CdSiO₃ (cadmium metasilicate) (C2/m) (biaxially strained by -4.5% in the (100) plane, cell otherwise fixed) was studied in HSE06@PBE, where its calculated bandgap equals 4.02 eV. As measured, unstrained CdSiO3 (P21/c) has a band gap of 5.1 eV (powder, 10 K, synchrotron UV-VUV luminescence excitation edge). W₃Hf₂Si₁₀ (C2/m) was studied in PBEsol, where its V/N equals 14.3 Å³ per atom. A 2D sheet of NbSSe (+1% in-plane biaxial strain) was studied in GFN1-xTB (tight binding), where its calculated bandgap equals 0.00 eV. Within PET-OMat-S (machine-learned potential), TaNbN2 (P3m1) (remark: without LO-TO splitting) is found to have an ω_max(Γ) of 673 cm^-1. Au₅Ag (P2/m) (under biaxial strain of +2.4% in the (001) plane) was studied in EAM (force field), where its E(ε) − E(0) equals 10.33 meV atom⁻¹ and its mean in-plane stress σ∥ (positive = tensile) equals 3.790 GPa. Sc₂SSeTe (R3m) was studied in PBE+D3(BJ), where its calculated bandgap equals 0.91 eV. Pb2BiTaO6 (I4/m) was studied in PW91 (remark: doubtful: it includes the strain energy of another functional's geometry), where its formation energy equals -1.72 eV per atom. Within PBEsol, rock-salt silicon carbide (Fm-3m) is found to have a density of states within about 0.2 eV of the Fermi energy of 0.140 states/eV per atom and a structural energy difference relative to the R3m form of 656.7 meV atom⁻¹. Within MACE-MPA-0 (machine-learned potential), Ag2In (Cm) (+1.2% biaxial strain in the (001) plane) is found to have an E(ε) − E(0) of 1.058 meV atom⁻¹ and a mean in-plane stress σ∥ (positive = tensile) of 0.696 GPa. Al₄P₂AsSb (Pmm2) was studied in PBEsol, where its incompressibility equals 73 GPa. Within r2SCAN, MgZn3O4 (P3m1) (+1.5% uniaxial strain along [0001]) is found to have a calculated min. direct gap of 1.669 eV. When Mg0.25Zn0.75O (alloy, wurtzite, P63mc) is measured, the band gap is 3.8 eV (film, 300 K, optical absorption). Within GW (G0W0 from PBE), CdMgSSe (P3m1) is found to have a calculated min. direct gap of 2.241 eV. Within PBE+D3(BJ), Mg₃As₂O₈ (P2₁/c) (same cell size and shape as Mg₃P₂O₈) is found to have a calculated bandgap of 3.74 eV. Ta₅NbN₆ (P-6) was studied in PBE, where its calculated bandgap equals 0.00 eV. Within AM05, Pt₂Cu₃ (P-3m1) (same cell size and shape as Pt₂Al₃) (remark: doubtful) is found to have a density of states within about 0.2 eV of the Fermi energy of 0.742 states/eV per atom. CaCl₂ (calcium chloride) (Fm-3m) was studied in SCAN, where its V/N equals 24.8 Å³ per atom. In the lab, CaCl2 (Pnnm) shows a volume of 28.09 Å³/atom (diffraction). Within SevenNet-l3i5+D3(BJ) (machine-learned potential), In2SeS (P-6m2) (+0.8% biaxial strain in the (0001) plane) is found to have an E(ε) − E(0) of 1.011 meV atom⁻¹ and a mean in-plane stress σ∥ (positive = tensile) of 0.715 GPa. Within PBE, GaAlBN₃ (P3m1) is found to have a volumetric mass density of 4.366 g/cm3, a mean nearest-neighbor separation of 1.745 Å, a cell length a of 2.993 Å, a c of 14.66 Å and an avg. NN distance at the Ga site (4 neighbors) of 1.906 Å. ZnSc2O4 (Fd-3m) was studied in PBE, where its directionally averaged hole effective mass (harmonic mean) equals 0.950 mₑ, its Voigt–Reuss–Hill shear modulus equals 73.94 GPa, its modulus of elasticity (Hill average) equals 190.1 GPa, its elastic tensor component C11 equals 224.4 GPa and its elastic tensor component C12 equals 109.5 GPa. WSnS2Te2 (Imm2) (+1% biaxial strain in the (100) plane) was studied in LAK, where its density of states within about 0.4 eV of the Fermi energy equals 0.357 states/eV per atom. Ba₂WVO₆ (Fm-3m) was studied in PBE+U, where its formation energy equals -2.83 eV per atom. Within PET-OMat-S (machine-learned potential), SrCuGaP₂ (I-4m2) (remark: without LO-TO splitting) is found to have an ω_max(Γ) of 292 cm^-1. Within PBEsol, HfZrSi2O8 (I-4) is found to have a directionally averaged hole effective mass (harmonic mean) of 1.447 mₑ. In₃GaAsSb₃ (Cm) (under uniaxial strain of +0.75% in the [100] direction) was studied in PET-OMat-S (machine-learned potential), where its V/N equals 33.1 Å³ per atom. Within r2SCAN, BaO₂ (barium peroxide) (Pnma) is found to have a V/N of 16.7 Å³ per atom. Experimentally, BaO2 (I4/mmm) has a volume of 16.33 Å³/atom (diffraction). Within r2SCAN, LaAu₂ (P6/mmm) (remark: without LO-TO splitting) is found to have an ω_max(Γ) of 134 cm^-1. GeSiC₂ (P-6m2) (8 GPa) was studied in PBE+D2, where its V/N equals 12.7 Å³ per atom. OsSe2 (Pnnm) was studied in PBE, where its V/N equals 19.6 Å³ per atom. Experimentally, OsSe2 (Pa-3) has a volume of 17.52 Å³/atom (diffraction). LaYAl₂O₆ (R32) was studied in LDA, where its V/N equals 10.2 Å³ per atom. Within GW (G0W0 from PBE), Al₂TeSe (P3m1) is found to have a calculated bandgap of 1.81 eV. Within r2SCAN, B₆P₅N (Cm) (shear strain of +3% between the [100] and [010] directions) is found to have an electron band mass of 0.37 mₑ. normal spinel Mg2TiO4 (Fd-3m) (at 5 GPa) was studied in rigid-ion Morse (force field), where its V/N equals 10.5 Å³ per atom.